RPBE predicts that InNbO4 (P2/c) has a calculated min. direct gap of 3.22 eV.

BLYP gives LaNiC2 (Amm2) an E_f of -0.27 eV per atom.

In the lab, Ce2O3 (P-3m1) shows a band gap of 2.4 eV. B3LYP predicts that Ce2O3 (P-3m1) has a calculated band gap of 3.33 eV.

Measurements on InSb2S4Cl (C2/m) find a = 19.877, b = 3.852, c = 11.484 Å (293 K, X-ray diffraction, on the paper's own axes). HSEsol gives InSb2S4Cl (C2/m) a lattice parameter along the a axis of 19.947 Å, a unit cell dimension b of 3.818 Å, a c of 11.542 Å and an interaxial angle β of 119.11 °.